Calculated properties

Compound  Space group  System  Method  Result  measured
MnSb2F12  -  sheet  PBEsol  max. atomic spin moment ms 4.138 μ_B  -
Co3IrSi4  R3  -  LDA  computed bandgap 0.00 eV  -
rock-salt TiN  Fm-3m  -  revTPSS  atomic volume 9.5 Å3/atom  volume 9.51 Å³/atom (diffraction)
V5Pd9P7  Amm2  -  PBE  atomic volume 14.2 Å3/atom  -